Simulation summary

Crystal & Symmetry & System & Theory & Remark & Result & measured \\
\hline
CaGeO3 perovskite & Pnma & O vacancy, site 8d at 0.21 0.54 0.71 & DD-RSH-CAM & further charges may be stable & (2+/0) level relative to the valence band maximum 4.17 eV; (2+/0) level's depth below the conduction band minimum 1.00 eV; acceptor ionization energy (0/−) 5.09 eV; (0/−) level's depth below the conduction band minimum 0.09 eV; (−/2−) level relative to the valence band maximum 5.14 eV; (−/2−) level's depth below the conduction band minimum 0.04 eV & - \\
potassium pentafluoroaluminate & P4/mmm & (101) slab, outermost layer a half-occupied layer of KF, subsurface 2 F & r2SCAN & - & displacement of surface potassium atoms away from the middle of the slab -0.10 Å; displacement of surface fluorine atoms away from the middle of the slab -0.03 Å & - \\
zinc blende boron arsenide & - & Al diffusing interstitially, q = +1 & RPA+ on HSE06's orbitals & In r2SCAN a form with the displaced host atom further from the guest, or the host further rearranged, lies up to 0.7 eV below the lowest compact form; this method missed its lab check & E$_{mig}$ for diffusion in three dimensions 0.92 eV & - \\
KTaOBr$_{4}$ & C2 & - & r2SCAN+rVV10 & - & nearest-neighbour Ta–O distance 1.83 Å; nearest-neighbour Ta–Br distance 2.54 Å; nearest-neighbour K–Br distance 3.29 Å & - \\
LiAlSi & F-43m & (100) slab, outermost layer a half-occupied layer of Si, subsurface LiAl, from the bulk band edges & HSE06 & - & E$_{vac}$ − E$_{CBM}$ 4.5 eV & - \\
rhombohedral tungsten disulfide & - & self-trapped hole (STH) & r2SCAN+rVV10 & no self-trapped carrier was found & self-trapping energy E$_{ST}$ 0.00 eV & - \\
3C-silicon carbide & - & He diffusing interstitially, q = 0 & CCSD(T) embedded in RPA+ & this method missed its lab check & E$_{mig}$ for diffusion in three dimensions 1.59 eV & - \\
Zn$_{3}$BeO$_{4}$ & Pmn2$_{1}$ & (100) slab, outermost layer O, subsurface 2 Zn, from the bulk band edges & r2SCAN & - & ionization energy 6.1 eV & - \\
corundum-type indium oxide & - & substitutional S impurity at the O site, under the most favorable growth conditions for the defect & r2SCAN with HSE06 band edges & further charges may be stable & formation energy (charge +4, Fermi level at VBM) -3.08 eV; formation energy (charge +3, Fermi level at VBM) -1.46 eV; formation energy (charge +2, Fermi level at VBM) -0.94 eV; formation energy (charge +1, Fermi level at VBM) 0.63 eV; formation energy (charge 0, Fermi level at VBM) 1.69 eV & - \\
monoclinic calcium pyroniobate & - & - & r2SCAN & - & average volume per atom 13 Å^3/atom & volume = 12.75 Å³/atom (diffraction) \\
CaTiSiO5 & C2/c & Si vacancy & HSE06 & further charges may be stable & (2−/4−) level relative to the valence band maximum 2.29 eV; (2−/4−) level's depth below the conduction band minimum 2.40 eV & - \\
Ba2SeS & R-3m & Ba vacancy & r2SCAN+rVV10 with HSE06 band edges & further charges may be stable & emission linewidth at room temperature for electron capture by the -1 charge state 0.36 eV & - \\